PET-OMAD-S+D3(BJ) (machine-learned potential) run on CuGaSe2 (P-4m2) finished: volume = 20.8 Å³ per atom [experiment: CuGaSe2 (I-42d): volume 21.76 Å³/atom (293 K, diffraction)]
rVV10 run on Sn4HfS6Se4 (No. 156), -0.75% (0001) biaxial strain finished: volume = 24.5 Å³ per atom
r2SCAN run on ZnMgSSe (No. 25) finished: volume = 22.7 Å³ per atom
r2SCAN run on PbLi2GeS3Se (No. 8) finished: volume = 21.8 Å³ per atom
BEEF-vdW run on AgIn2Sn (Cm) finished: volume = 26.0 Å³ per atom
SevenNet-l3i5 (machine-learned potential) run on NiCo2Ge2 (No. 160), -0.8% axial strain in the [11-20] direction finished: volume = 12.1 Å³ per atom
MACE-MPA-0 (machine-learned potential) run on indium orthoniobate (No. 65) finished: volume = 13.0 Å³ per atom [experiment: InNbO4 (P2/c): volume 11.96 Å³/atom (diffraction)]
PET-MAD-S 1.6 (machine-learned potential) run on rubidium hexafluorotitanate(IV) (No. 225) finished: volume = 17.4 Å³ per atom
LDA run on ZnPt3V2 (No. 123), -0.75% axial strain in the [001] direction finished: volume = 13.5 Å³ per atom
WC run on Al3MnTiHf2 (No. 183) (remark: doubtful) finished: volume = 16.5 Å³ per atom
LDA run on CsK3AuCl3 (Pm-3m), +3% biaxial strain in the (111) plane finished: volume = 33.1 Å³ per atom
BEEF-vdW run on SnZrHfTe6 (No. 156) finished: volume = 33.5 Å³ per atom
HISS run on Nb3Ta2HfN6 (No. 187) finished: volume = 10.5 Å³ per atom
LDA+SOC run on zinc-blende indium(III) phosphide (No. 216), -1% (110) biaxial strain finished: volume = 24.4 Å³ per atom [experiment: unstrained InP (F-43m): volume 25.27 Å³/atom (diffraction)]
PET-MAD-S 1.6+D3(BJ) (machine-learned potential) run on PtBa2Se (No. 166) finished: volume = 33.9 Å³ per atom
HISS run on ScRhNiCd (F-43m) finished: volume = 15.6 Å³ per atom
r²SCAN+SOC run on Al2Hf3B4 (No. 155), -1.6% axial strain in the [1-100] direction finished: volume = 12.3 Å³ per atom
r2SCAN run on SnSi4Ge2C (No. 8), -4.5% (001) biaxial strain finished: volume = 18.2 Å³ per atom
LDA run on Ge3In2S6 (R3m) (remark: doubtful: it relaxed to a cell whose proportions differ from the given one's by over 8%) finished: volume = 20.0 Å³ per atom
r2SCAN run on RuLaAsO (No. 129) finished: volume = 18.2 Å³ per atom
PBE0-1/3 run on Al3GaSb3As (No. 25), -1.5% (100) biaxial strain finished: volume = 26.8 Å³ per atom
vdW-DF3-opt1 run on ZnRhIn2 (P4/mmm) finished: volume = 17.5 Å³ per atom
r2SCAN run on YCl (R-3m) finished: volume = 29.2 Å³ per atom
r2SCAN run on YNbO4 (I41/amd) finished: volume = 14.6 Å³ per atom [experiment: YNbO4 (C2/c): volume 12.22 Å³/atom (diffraction)]